According to HISS, La3Y3InGa2Ge3 in C2 (+1.5% biaxial strain in the (001) plane) has a volume of 26.8 A^3/atom.
According to r2SCAN meta-GGA, HfMoB2 in Amm2, No. 38 has a volume of 11.4 A^3/atom.
According to PET-OMat-S (machine-learned potential), V2Sn in I4/mmm, No. 139 ((100)-plane biaxial strain: -2%) has a volume of 15.7 A^3/atom.
At the B1WC level, ZnAlBTe4 in I-4, No. 82 shows a volume of 27.4 A^3/atom.
Experiment gives MnNi (P4/mmm) a volume of 11.89 Å³/atom (diffraction). At the DFT (PBEsol) level, L10 MnNi in P4/mmm, No. 123 shows a volume of 11.8 A^3/atom.
In the lab, unstrained Mg3BN3 (P63/mmc) shows a volume of 12.46 Å³/atom (diffraction). At the MACE-MPA-0 (machine-learned potential) level, magnesium boronitride in P4/mmm, No. 123 ((001)-plane biaxial strain: +1%) shows a volume of 11.1 A^3/atom.
In the lab, unstrained ZnTe (F-43m) shows a volume of 28.22 Å³/atom (diffraction). According to PET-OMat-S (machine-learned potential), zinc telluride (+0.5% strain applied along the [111] axis) has a volume of 29.6 A^3/atom.
According to r2SCAN+D3(BJ), Ba2TiOS3 in Immm, No. 71 has a volume of 22.3 A^3/atom.
At the r2SCAN meta-GGA level, MgCdAs4 in F222, No. 22 shows a volume of 24.8 A^3/atom.
According to DFT-LDA, Rb2Pb2STe2 in C2/m, No. 12 has a volume of 37.5 A^3/atom.
According to DFT-LDA, ZrRuRhGa in F-43m, No. 216 has a volume of 14.9 A^3/atom.
Experiment gives ZnS (F-43m) a volume of 19.78 Å³/atom (diffraction). At the BLYP+D3(BJ) level, zinc-blende ZnS in F-43m shows a volume of 19.5 A^3/atom.
At the DFT (PBEsol) level, Co4Nb3V in I4/mmm, No. 139 shows a volume of 13.0 A^3/atom.
According to HSE12, Fe3GaZn2 in P6/mmm, No. 191 (remark: not the ground state) has a volume of 16.6 A^3/atom.
At the MACE-MPA-0 (machine-learned potential) level, SnZn4Se5 in Imm2 shows a volume of 26.2 A^3/atom.
According to r2SCAN+D3(BJ), Bi4TeSe5 in Cm, No. 8 has a volume of 30.1 A^3/atom.